DFT results

| Formula | Space group | Case | Method | Remark | Result | experiment |
|---|---|---|---|---|---|---|
| Ge3 Sn1 | P6₃mc | -0.5% biaxial strain in the (0001) plane | DFT (r2SCAN) | without LO-TO splitting | highest phonon wavenumber at q = 0 (without LO–TO splitting) 269 cm-1 | - |
| Nb2C | P-3m1 | - | DFT-PBE | doubtful | direction-averaged ω_p 2.974 eV; bare c-axis plasma frequency ω_p,c 3.098 eV | - |
| Ge1 N8 Si2 Sn3 | Pm | +0.75% biaxial strain in the (100) plane | DFT (r2SCAN) | - | E(ε) − E(0) 1.318 meV per atom; mean in-plane stress σ_∥ (positive = tensile) 2.230 GPa | - |
| Al2 C1 N1 Zr4 | P3̄m1 | -3% uniaxial strain along [11-20] | DFT-PBEsol | - | average transverse strain 0.710 % | - |
| FeZnO2 | P-6m2 | - | DFT (r2SCAN) | not the ground state | calculated E_gap 0.00 eV | - |
| zincblende ZnS | - | at 1.5 GPa | DFT-PBEsol | without LO-TO splitting | highest phonon wavenumber at q = 0 (without LO–TO splitting) 289 cm-1 | ZnS (F-43m) at ambient pressure: highest zone-centre phonon = 277 cm⁻¹ (Raman scattering at room temperature) |
| Cl1 N1 Pd2 | P4̄m2 | - | DFT-PBEsol | - | modulus of rigidity (Hill average) 24.46 GPa; Young's modulus (Voigt–Reuss–Hill average) 68.84 GPa; elastic stiffness constant C11 183.1 GPa; elastic stiffness constant C12 57.42 GPa; elastic stiffness constant C13 104.3 GPa; elastic stiffness constant C33 262.6 GPa | - |
| Ag3 Co1 | Imm2 | on the lattice of Ru3Co | revTPSS | - | average DOS within approximately ±0.2 eV of the Fermi level 0.816 states/eV per atom; Fermi velocity averaged over the Fermi surface 3.008 10⁵ m/s; spin polarisation in the vicinity of the Fermi level -65.88 %; largest atomic spin magnetic moment 1.476 μ_B | - |
| Mo1 W1 | Cmmm | -4.5% biaxial strain in the (001) plane, other dimensions held | DFT-PBEsol | - | average DOS within approximately ±0.2 eV of the Fermi level 0.530 states/eV per atom; Fermi velocity averaged over the Fermi surface 8.490 10⁵ m/s; E(ε) − E(0) 157.8 meV per atom; mean in-plane stress σ_∥ (positive = tensile) -40.30 GPa | - |
| Al2 In3 N1 Sb4 | R3m | - | DFT-PBEsol | - | volume 28.5 Å³/atom | - |
| Ga3AlSb4 | Cc | - | PET-OMat-S (machine-learned potential) | - | energy difference ΔE with respect to the Pm ordered configuration 0.032 meV per atom | - |
| spinel MgRh₂O₄ | Fd3̄m | -2% uniaxial strain along [001] | DFT-PBEsol | - | volume 11.0 Å³/atom | unstrained MgRh2O4 (Fd-3m): volume = 11.08 Å³/atom (diffraction) |
| I3 In1 Pb1 | Cmcm | - | DFT-PBEsol | - | volume 39.1 Å³/atom | - |
| Ag2 Nb1 O6 V1 | Fm3̄m | on the lattice of Na2VNbO6 | DFT-PBEsol | - | average nearest-neighbor distance ⟨d_NN⟩ 2.040 angstrom; average distance from the Ag site to its 12 nearest neighbors 2.707 angstrom | - |
| Ca1 Cl4 Mg1 | - | two-dimensional structure | DFT-PBEsol | - | VBM depth below vacuum 8.16 eV | - |
| tetragonal SrHfO₃ | I4/mcm | - | SCAN | doubtful: it includes the strain energy of another functional's geometry | energy relative to the Pm3̄m phase -25.39 meV per atom | - |
| Pb1 S5 Zn4 | I4/mmm | - | DFT-PBE | - | calculated E_gap 0.00 eV | - |
| PtO2 | P63mc | -2% uniaxial strain along [1-100] | HSE06@PBE | - | calculated smallest direct gap 3.440 eV | - |
| Ge1 S2 Se2 Sn1 | - | two-dimensional structure, on the lattice of ZrSnS2Se2 | hybrid DFT (HSE06) | - | E_vac − E_CBM 5.60 eV | - |
| Mo2 Se8 Ta1 W1 | Pmm2 | - | vdW-DF-cx | - | average DOS within approximately ±0.4 eV of the Fermi level 0.241 states/eV per atom | - |
| Ba2 O6 Ru1 Ti1 | P4/mmm | - | MACE-MPA-0 (machine-learned potential) | - | B_0 162 GPa | - |
| As1 Bi1 In1 Sb1 | R3m | on the lattice of BiAlAsSb | DFT (LDA) | - | average DOS within approximately ±0.2 eV of the Fermi level 0.545 states/eV per atom | - |
| HfTiO4 | Pnc2 | -2.4% biaxial strain in the (001) plane | MACE-MPA-0 (machine-learned potential) | - | E(ε) − E(0) 13.62 meV per atom; mean in-plane stress σ_∥ (positive = tensile) -7.848 GPa | - |
| Se2 Zr1 | P3̄m1 | - | DFT (LDA) | - | B_0 36 GPa | - |